With DFT-PBEsol, we obtain for RhCu2Al (space group P4mm) (remark: without LO-TO splitting) a highest optical phonon frequency at Γ of 329 cm⁻¹. With PET-MAD-S 1.6 (machine-learned potential), we obtain for PtCoO2 (space group R-3m) (biaxially strained by +1.2% in the (0001) plane) (remark: without LO-TO splitting) a highest optical phonon frequency at Γ of 705 cm⁻¹. When unstrained PtCoO2 (delafossite, R-3m) is measured, the highest zone-centre phonon is 728 cm⁻¹ (A1g, highest of Raman-active modes only, Raman scattering). Calculations on Ba2NF (space group R-3m) (at 4 gigapascals) with DFT (r2SCAN) (remark: without LO-TO splitting) yield a highest optical phonon frequency at Γ of 410 cm⁻¹. Calculations on antiperovskite Mg3NBi with DFT (LDA) (remark: without LO-TO splitting) yield a highest optical phonon frequency at Γ of 437 cm⁻¹. Calculations on Ca3CdO4 (space group Pmmm) (biaxially strained by -0.5% in the (001) plane) with DFT-PBEsol (remark: without LO-TO splitting) yield a highest optical phonon frequency at Γ of 455 cm⁻¹. Calculations on CoPdNi4 (space group P3m1) (+2.4% uniaxial strain along [11-20], other dimensions held) with PET-OMat-S (machine-learned potential) (remark: without LO-TO splitting) yield a highest optical phonon frequency at Γ of 277 cm⁻¹. Calculations on Li2SrSiS4 (space group I-42m) with PET-MAD-S 1.6 (machine-learned potential) (remark: without LO-TO splitting) yield a highest optical phonon frequency at Γ of 509 cm⁻¹. Calculations on TiMo4 (space group R-3m) with EAM (force field) (remark: without LO-TO splitting) yield a highest optical phonon frequency at Γ of 296 cm⁻¹. Calculations on Tl2CdF4 (space group I4/mmm) with PET-MAD-S 1.6 (machine-learned potential) (remark: without LO-TO splitting) yield a highest optical phonon frequency at Γ of 434 cm⁻¹. With PET-OMAD-S (machine-learned potential), we obtain for SrS2 (space group I4/mcm) (remark: without LO-TO splitting) a highest optical phonon frequency at Γ of 471 cm⁻¹. In experiments on SrS2 (C2/c), the highest zone-centre phonon is 474 cm⁻¹ (nanostructure, Raman). Calculations on W2IrPt (space group I4/mmm) with PET-OMat-S (machine-learned potential) (remark: without LO-TO splitting) yield a highest optical phonon frequency at Γ of 187 cm⁻¹. With PET-OMat-S+D3(BJ) (machine-learned potential), we obtain for Cd3Zn2Te5 (space group Imm2) (remark: without LO-TO splitting) a highest optical phonon frequency at Γ of 182 cm⁻¹.